When B-Ta2O5 (space group C2/c) (at 9 GPa) is calculated with HSE06 hybrid DFT, the theoretical VBM–CBM gap is 4.91 eV. In experiments on Ta2O5 (Amm2) at ambient pressure, the band gap is 4.0 eV (powder, diffuse reflectance). When Sr2Ir2ZnCd3 (space group Pm) is calculated with r2SCAN+rVV10, the theoretical VBM–CBM gap is 0.00 eV. We ran r2SCAN meta-GGA on TaRu (space group Pnma) and found that its theoretical VBM–CBM gap is 0.00 eV. We ran SCAN0 on MgBi4O8 (space group P-1) and found that its theoretical VBM–CBM gap is 2.58 eV.